Calculated properties

Zr3GeO8 (space group I-42m) | r²SCAN | energy of formation -3.27 eV/atom
Th-Al compound ThAl (space group Cmcm) | GGA-PBE | energy of formation -0.32 eV/atom
Nb-Tc compound NbTc (space group Pm-3m) | GGA-PBE | net moment 0.00 μB/atom
NbIrGe (niobium iridium germanide) (space group Pnma), compare: structure | LDA against the same structure | energy in LDA above the lower structure in its try's report 35 meV per atom
SiGeO4 in the SSZ-35 (STF) framework at 8 bar and 395 K | PBE-D3(BJ) | energy above the quartz form 17.8 kJ/mol per T
SrCdI3 (strontium cadmium iodide) (space group R-3) | HSE06+D3 | calculated band gap 2.32 eV
CdAlCl4 (cadmium aluminum chloride) (space group P-1), (001) facet | HSE06, with the vacuum from r2SCAN+rVV10 | ionisation energy by HSE06 6.82 eV | electron affinity by HSE06 at the most stable face 2.99 eV
ThSnBr6 (thorium tin bromide) (space group R-3) | r2SCAN+rVV10 | calculated band gap 3.10 eV
NaAsSeS (space group Cc) | r2SCAN+rVV10 | density 3.58 g/cm³ | energy above competing phases -15 meV/atom | cohesive energy 3.19 eV/atom
LiHf2Te3 (lithium hafnium telluride) (space group P63/mmc) | r2SCAN+rVV10 | energy of formation -0.93 eV/atom
CaMgSc2O5 (calcium magnesium scandium oxide) (space group Cmcm) | r²SCAN | volume 11.4 Å³/atom
Li2RaBaH6 (lithium radium barium hydride) (space group P4/mmm) | HSE | calculated band gap 3.31 eV
CuMo3S4 (space group P-1) | r²SCAN | volume 17.1 Å³/atom
Pt-Zr-Al compound Pt2ZrAl (space group P63/mmc) | r²SCAN | calculated band gap 0.00 eV
Na2HfO3 (sodium hafnium oxide) (space group C2/c) | HSE | calculated least direct gap 6.39 eV
ZrVP (zirconium vanadium phosphide) (space group Pnma) | r2SCAN+rVV10 | volume 15.2 Å³/atom; vs observed: volume 15.39 Å³/atom (diffraction)
In(HCO2)2(OH) (space group I-42d) | r²SCAN | depth of the self-trapped hole's level 3.81 eV | hole self-trapping energy 1.06 eV
Na-Y-Ru compound NaY2Ru (space group Fm-3m), (210) facet | r2SCAN+rVV10 | surface energy 0.70 J/m2
ThAuSi (thorium gold silicide) (space group P-6m2), (10-11) facet | GGA-PBE | surface energy 1.15 J/m2
CuI grown at 200 °C with anion share 0.9, incorporating 20% CuBr and 10^16.5 lithium atoms per cm³ | HSE (33% exact exchange) with PBEsol spin-orbit shift | acceptor level 0.167 eV
SrCrO4 (space group P21/c) | r2SCAN+rVV10 | density 4.01 g/cm³ | energy above competing phases -165 meV/atom | cohesive energy 5.44 eV/atom; vs observed: density 3.9 g/cm³
Cs2CeB6O12 (space group R-3) | r2SCAN+rVV10 | energy of formation -2.75 eV/atom
Be-doped GaP (10^17.25 cm⁻³) grown at 850 °C with an anion share of 0.2 | HSE (33% exact exchange) defect energies in mass action | log10 of the holes per cm³ 17.22 | supersaturation -0.692 eV
LaPt2Sn2 (space group P4/nmm), (113) surface | r²SCAN | surface energy 1.04 J/m2
TiNb2SnH2 (space group Ama2), (110) surface | r2SCAN+rVV10 | surface energy 1.87 J/m2
1:1:1 F/I/OLi-terminated Ge(111) surface (ε = −2%) | GGA-PBEsol | grafting energy -0.754 eV per site
TiNb5Ni2Si6 (space group Imm2) | r²SCAN | energy of formation -0.70 eV/atom
CrOCl (space group Pmmn), compare: mixture | RPBE | volume in RPBE 19.86 Å³ per atom | formation energy in RPBE -1.521 eV per atom | largest moment on an atom in RPBE 2.46 μB; vs observed: formation enthalpy -139 kcal/mol, or -2.01 eV/atom
2H-GaN voltage-blocking layer 40 µm thick with 1e16 cm-3 doping | GGA-PBEsol | energy above the binaries 0.0 meV per atom
Ag3Bi5I12 (silver bismuth iodide) (space group R3), no spin | r²SCAN | calculated band gap 1.83 eV
MgBH2F2(BF4) (space group P1) | r2SCAN+U, scaled to measurement | energy of Mn²⁺'s emission from r2SCAN+U 2.13 eV
Ti-Rh compound TiRh3 (space group Pm-3m), (111) facet | r²SCAN | surface energy 2.34 J/m2